Computed values

formula & symmetry & case & method & remark & result & observed \\
\hline
HfZrBa$_2$O$_6$ & P4/mmm, No. 123 & at 10 GPa & GLLB-SC & - & calculated band-gap energy 6.39 eV & - \\
Al$_3$PAsSb & P3m1, No. 156 & at 8 GPa & PBE+D2 & doubtful: the gap is so narrow that the bands may be inverted & hole effective mass (harmonic mean over directions) 0.263 mₑ & - \\
cubic boron arsenide & - & -0.5% (001) biaxial strain & PBE & - & volume 13.9 Å^3/atom & unstrained BAs (F-43m): volume = 13.63 Å³/atom (diffraction) \\
Hf1 Nb1 O4 & P-4m2, no. 115 & uniaxial [100] strain of -4.5%, laterally clamped & PBEsol & - & nearest-neighbor distance averaged over all atoms 2.039 angstrom; shortest O–neighbor distance in the first coordination shell 2.021 angstrom; largest O–ligand distance in the first coordination shell 2.593 angstrom & - \\